DFT results

[DFT (LDA)] La5BaS8 (I-4, no. 82): computed bandgap = 0.00 eV
[DFT-PBEsol] NiPdCo (Imm2, no. 44), (001) plane strained biaxially by -0.8%: computed bandgap = 0.00 eV
[DFT-HSE06] ScGeTaO6 (P4_2nm, no. 102): computed bandgap = 4.02 eV
[GW (G₀W₀@HSE06)] Sr2GeS3 (C2/c, no. 15): computed bandgap = 3.46 eV
[PBEsol+DMFT] Ir2RuSi2 (P-3m1, no. 164): computed bandgap = 0.00 eV
[DFT-PBEsol] Ga3Al2P4As (R3m), +0.5% biaxial strain in the (0001) plane: computed bandgap = 1.13 eV
[mBEEF] C15 Co2Y, (111) biaxial strain, ε_∥ = +1.6%, ε_⊥ = 0: computed bandgap = 0.00 eV; vs measured: unstrained Co2Y (Fd-3m): band gap = 0 eV (a metal, no gap)
[DFT-HSE06] TlNiAlF6 (P312): computed bandgap = 5.78 eV
[DFT-PBEsol] FePt4PdSb (P4/mmm): computed bandgap = 0.00 eV
[GW (G₀W₀@r2SCAN)] trilithium tantalate (Li3TaO4) (I-43m, no. 217): computed bandgap = 6.98 eV; vs measured: Li3TaO4 (alloy, Fm-3m): band gap = 4.65 eV
[DFT-PBEsol] AuV8 (I4/mmm, no. 139), uniaxially strained by +1% along [001]: computed bandgap = 0.00 eV
[DFT-HSE06] potassium hexafluorotantalate(V) (KTaF6) (P4_2/mcm, no. 132): computed bandgap = 8.71 eV
[DFT (LDA)] Cd4Te3S (Pm-3m, no. 221): computed bandgap = 0.00 eV
[AM05] MgZn5S6 (C222), -3% uniaxial strain along [001], other dimensions held: computed bandgap = 2.59 eV
[vdW-DF] ferric antimonate (FeSbO4) (I4_1md, no. 109) (remark: doubtful: the gap is so narrow that the bands may be crossed or inverted): computed bandgap = 0.10 eV
[HSE12s] Ni2Co3Ir (Amm2, no. 38) (remark: doubtful: the cell isn't fully relaxed): computed bandgap = 0.00 eV